Cd3S2Te (space group P-3m1) was studied in PBE, where its DOS within ~0.2 eV of E$_F$ equals 0.188 states/eV per atom. Within PBEsol, a neutral Nb vacancy in TaNbAl6 (space group Cmmm) (under -0.75% of biaxial strain in the (010) plane ({001} on the underlying tetragonal axes), 32-atom cell) is found to have a DOS within ~0.4 eV of E$_F$ of 0.249 states/eV per atom. Within optB88-vdW, the PbNa$_6$O$_5$(100) surface (space group I4mm, no. 107) (d$_{slab}$ = 7.8 Å) is found to have an ionization energy of 3.9 eV. Within rSCAN, a neutral Ru vacancy (VRu) in Ru$_3$Ta (space group Pm$\bar{3}$m, no. 221) (in the tantalum-rich limit, using a cell of 32 atoms) (remark: doubtful: it includes the strain energy of another functional's geometry) is found to have a ΔE$_f$ of 2.2 eV. the NbTa$_2$CN$_2$(010) surface (space group Amm2, no. 38) (d$_{slab}$ = 9.1 Å) was studied in BLYP, where its WF equals 3.8 eV. NbC (space group I4/mmm) (under +1.6% of biaxial strain in the (001) plane) was studied in PBEsol, where its unit cell dimension a equals 3.196 Å and its lattice parameter c equals 4.420 Å. Within SCAN, a neutral Sn vacancy in α-SnO (space group P4/nmm) (32-atom cell) is found to have a DOS within ~0.4 eV of E$_F$ of 0.110 states/eV per atom. Within PBE, Sn$_2$CoMnO$_6$ (space group R3, no. 146) (remark: not the ground state) is found to have an E$_{form}$ of -1.3 eV atom⁻¹. Within PBEsol+D3(BJ), the BeLiAs(001) surface (space group P4/nmm, no. 129) (d$_{slab}$ = 12.1 Å) is found to have an ionization energy of 3.2 eV. Within PBE, PtSmSi$_3$ (space group I4mm, no. 107) is found to have a magnetic moment per atom of 1.1 μB per atom. Within vdW-DF, a 2D form of 3R-tungsten(IV) sulfide (space group R3m, no. 160) (2-layer slab) is found to have a cleavage energy of 0.4 J/m². A 2D form of Mo$_3$TiTe$_8$ (space group Pm, no. 6) (2-layer slab) was studied in PBE+D3(BJ), where its DOS within ~0.2 eV of E$_F$ equals 0.413 states/eV per atom. Within PBEsol, the (010) surface of InSe (space group Pnnm) (16.6 Å film) is found to have a mean nearest-neighbor separation of 2.690 Å, a film thickness t from the outermost nuclear positions of 13.85 Å and a shortest nearest-neighbor distance of 2.651 Å. Within PBE, Al$_2$CuIr (space group P4/mmm, no. 123) is found to have a DOS within ~0.4 eV of E$_F$ of 0.287 states/eV per atom. The (101) surface of MgHg2 (space group I4/mmm) (10.5 Å film) was studied in MS2 (remark: doubtful: it includes the strain energy of another functional's geometry), where its surface energy equals 0.8 J/m². A (110)-oriented slab of nickel monoaluminide (approximately 8 Å thick) was studied in PBEsol, where its WF equals 4.8 eV. Within LDA, Sc$_2$PBr$_2$Cl (space group Pmmm, no. 47) is found to have a volume of 23 A^3/atom. Within PBE+D3(BJ), tin monocarbide (space group P6$_3$mc, no. 186) is found to have a calculated largest E$_g$ near the Fermi energy of 0.905 eV and a calculated E$_{LUMO}$ − E$_{HOMO}$ of 0.905 eV. Within PBEsol, octalithium stannate (space group R$\bar{3}$, no. 148) is found to have a unit cell dimension a of 5.450 Å and a lattice parameter c of 15.27 Å. As measured, it has a = 5.464, c = 15.267 Å (diffraction). the Sn$_2$CdAu(10$\bar{1}$0) surface (space group P$\bar{3}$m1, no. 164) (d$_{slab}$ = 7.8 Å) was studied in PBEsol, where its DOS within ~0.2 eV of E$_F$ equals 0.384 states/eV per atom. Within PBEsol, substitutional Sb (SbP) in a sheet of elemental phosphorus (x_Sb = 3.12%) (remark: doubtful) is found to have an E$_{vac}$ − E$_{CBM}$ of 4.4 eV. W$_4$S$_7$Se (space group Pm, no. 6) was studied in PBE+D3(BJ), where its unit cell dimension a equals 5.487 Å, its unit cell dimension b equals 3.169 Å, its lattice parameter c equals 12.24 Å and its angle between the a and c axes of the conventional cell equals 90.02 °. Within PET-OMAD-S (machine-learned potential), Pt$_2$GeSi (space group Pmn2$_1$, no. 31) is found to have an E$_{form}$ of -0.6 eV atom⁻¹. NiPtSi (space group P3m1, no. 156) was studied in PBE, where its E$_{form}$ equals -0.5 eV atom⁻¹.